DFT results

Formula & Symmetry & Case & measured & Functional & Remark & Result \\
\hline
Zr2Zn3Al & Pmm2 & - & - & r2SCAN & - & softest optical mode frequency at q = 0 (negative if unstable) 101.7 cm-1 \\
CoFe$_{2}$ & P$\bar{3}$m1 & - & - & HSE12 & - & calculated bandgap 0.00 eV \\
Ga$_{7}$PBi$_{6}$ & I$\bar{4}$m2 & - & - & HSE06 & - & calculated bandgap 0.00 eV \\
post-perovskite magnesium metagermanate & - & - & MgGeO3 (C2/c): volume 10.88 Å³/atom (293 K, diffraction) & PBEsol & - & cell volume per atom 9.2 Å^3/atom \\
PoGa$_{2}$S$_{4}$ & I4/m & +3.6% isotropic strain within the (001) plane & - & PBEsol & - & cell volume per atom 25.1 Å^3/atom \\
Sr$_{2}$Ba$_{2}$O$_{3}$ & Cmm2 & - & - & MACE-MPA-0+D3(BJ) (machine-learned potential) & - & cell volume per atom 29.0 Å^3/atom \\
GaPSe$_{4}$ & P$\bar{4}$2c & under 0.5 GPa & - & HSE06+D3 & - & calculated bandgap 2.42 eV \\
Sn2GeSi9 & P3m1 & +1.2% uniaxial strain along [0001] & - & SevenNet-l3i5 (machine-learned potential) & without LO-TO splitting & top zone-centre optical mode 430 cm-1 \\
Sr2SiO4 & I4/mmm & - & - & PBEsol & - & calculated bandgap 4.16 eV \\
NiFeRh$_{4}$La$_{2}$B$_{2}$ & I4/mmm & - & - & r2SCAN & - & electronic density of states near the Fermi level (within about 0.2 eV) 0.289 states/eV per atom; spin polarization P close to the Fermi level -58.10 %; largest atomic spin magnetic moment 2.311 μ_B \\
HgSrKP & F$\bar{4}$3m & - & - & HSE06 & - & calculated minimum direct band gap 1.447 eV \\
CdSr$_{2}$S$_{3}$ & Immm & - & - & TM & - & formation enthalpy -1.68 eV per atom \\
Hf2Te & I4/mmm & - & - & HSE06 & - & formation enthalpy -0.37 eV per atom \\
chalcopyrite ZnSnAs2 & I-42d & - & band gap 0.7 eV & HSE06 & - & calculated minimum direct band gap 0.665 eV \\
AlInO$_{3}$ & P2$_{1}$/m & - & - & optB88-vdW & - & cell volume per atom 13.1 Å^3/atom \\
In4Ga2P3Bi3 & Pmm2 & - & - & r2SCAN & - & formation enthalpy -0.15 eV per atom \\
Pb$_{5}$C$_{4}$Ge & I$\bar{4}$m2 & - & - & rev-vdW-DF2 & - & electronic density of states near the Fermi level (within about 0.2 eV) 0.153 states/eV per atom \\
Zn$_{2}$MnBa$_{2}$P$_{2}$O$_{2}$ & I4/mmm & - & - & PBEsol & - & softest optical mode frequency at q = 0 (negative if unstable) 68.88 cm-1 \\
InKCl$_{4}$ & I4$_{1}$/a & - & - & PBEsol & - & C$_{44}$ 5.24 GPa; highest Γ-point phonon frequency of the simulation cell 311.2 cm-1; Poisson's ratio ν$_{H}$ in the Hill approximation 0.311; polycrystalline longitudinal elastic wave velocity v$_{l}$ 2.685 km/s; aggregate shear-wave velocity V$_{S}$ 1.406 km/s; θ$_{D}$^el 151.4 K \\
InAl2PSb2 & Imm2 & - & - & HSE06 & - & cell parameter a 4.302 Å; cell parameter along the b axis 12.78 Å; unit-cell edge length c 6.069 Å; mass per unit volume 4.410 g cm⁻³; average nearest-neighbour interatomic distance 2.503 Å; mean In–neighbor distance (4 nearest neighbors) 2.708 Å \\
Ag$_{2}$AuPt & P4mm & - & - & r2SCAN & - & formation enthalpy -0.02 eV per atom \\
magnesium germanide & P4/nmm & - & Mg2Ge (Fm-3m): shear modulus 46.8 GPa (Voigt average from measured stiffnesses) & PET-OMAD-S (machine-learned potential) & - & isotropic shear modulus μ (Hill approximation) 29.88 GPa; VRH-averaged elastic modulus E 74.61 GPa; energy difference ΔE with respect to the Fm$\bar{3}$m phase 77.26 meV per atom; Poisson's ratio ν$_{H}$ in the Hill approximation 0.248; polycrystalline longitudinal elastic wave velocity v$_{l}$ 5.187 km/s; aggregate shear-wave velocity V$_{S}$ 3.001 km/s \\
fcc aluminum & - & +3.38% [001]/[110] shear strain & unstrained Al (Fm-3m): band gap 0 eV (a metal, no gap) & HSE06 & - & calculated bandgap 0.00 eV \\
CaCs$_{2}$S$_{2}$O$_{8}$ & R$\bar{3}$m & - & - & HSE06 & - & calculated minimum direct band gap 7.421 eV \\
Au$_{2}$Rb$_{2}$SeS$_{3}$ & Amm2 & - & - & PBEsol & - & isotropic shear modulus μ (Hill approximation) 12.59 GPa; VRH-averaged elastic modulus E 32.41 GPa; highest Γ-point phonon frequency of the simulation cell 324.7 cm-1; energy relative to the composition-weighted average of RbAuS$_{2}$ and RbAuSe$_{2}$ in their P4/mbm forms 3.310 meV per atom; Poisson's ratio ν$_{H}$ in the Hill approximation 0.287; polycrystalline longitudinal elastic wave velocity v$_{l}$ 2.708 km/s \\
Ga$_{2}$HgS$_{2}$Se$_{2}$ & C2 & under 3 GPa & - & r2SCAN & - & cell parameter a 7.793 Å; cell parameter along the b axis 10.35 Å; unit-cell edge length c 5.526 Å; mass per unit volume 5.803 g cm⁻³; average nearest-neighbour interatomic distance 2.345 Å; longest Ga–neighbour distance in the first coordination sphere 2.393 Å \\
Sn$_{2}$BaTl$_{2}$Te$_{4}$ & C2/m & +1.5% [010] uniaxial strain & - & r2SCAN & - & softest optical mode frequency at q = 0 (negative if unstable) 17.13 cm-1 \\
AlAg$_{2}$ & Cmmm & - & - & PET-MAD-S 1.6 (machine-learned potential) & - & formation enthalpy -0.01 eV per atom \\
Al4Ga2N3P3 & Cm & - & - & r²SCAN+D3(BJ) & - & highest Γ-point phonon frequency of the simulation cell 676.2 cm-1; energy relative to the composition-weighted average of Al$_{2}$NP and Ga$_{2}$NP in their R3m forms -2.432 meV per atom \\
CuAuZr & I4mm & - & - & PBEsol & - & softest optical mode frequency at q = 0 (negative if unstable) 123.8 cm-1 \\
ordered GaP$_{0.25}$As$_{0.75}$ & P$\bar{4}$m2 & lattice parameters set to Al$_{4}$PAs$_{3}$ values & GaP0.25As0.75 (alloy, F-43m): band gap 1.72 eV (film, photoluminescence) & r2SCAN & - & calculated bandgap 1.19 eV \\
W3Rh & Pm-3n & - & - & TM & - & calculated bandgap 0.00 eV \\